{"compound": "pretulite (scandium phosphate)", "system": "-0.75% [110] uniaxial strain", "method": "PET-MAD-S 1.6 (machine-learned potential)", "cell volume per atom [A^3/atom]": 10.5, "lab value": "unstrained ScPO4 (I41/amd): volume 10.43 Å³/atom (diffraction)"}
{"compound": "Bi1 F4 K1", "space_group": "R-3m", "method": "r2SCAN", "cell volume per atom [A^3/atom]": 17.1}
{"compound": "Bi1 O3 Ti1", "space_group": "R3m", "system": "at a pressure of 2.5 GPa", "method": "PET-OMat-S (machine-learned potential)", "cell volume per atom [A^3/atom]": 12.6}
{"compound": "CaIrO3-type gallium oxide", "space_group": "Cmcm", "method": "PBEsol", "cell volume per atom [A^3/atom]": 9.2, "lab value": "Ga2O3 (C2/m): volume 10.44 Å³/atom (273 K, diffraction)"}
{"compound": "Nb1 Ru4 Ta3", "space_group": "I4/mmm", "method": "PBEsol", "cell volume per atom [A^3/atom]": 15.6}
{"compound": "Cd4SSe2Te", "space_group": "Cm", "system": "-2% uniaxial strain along [010]", "method": "PBE", "cell volume per atom [A^3/atom]": 29.8}
{"compound": "Ba1 N3 Sn1", "space_group": "Pm-3m", "method": "SCAN", "cell volume per atom [A^3/atom]": 15.4}
{"compound": "As1 Cl1 Fe1 Mn1", "space_group": "Pmm2", "method": "rev-vdW-DF2", "cell volume per atom [A^3/atom]": 17.6}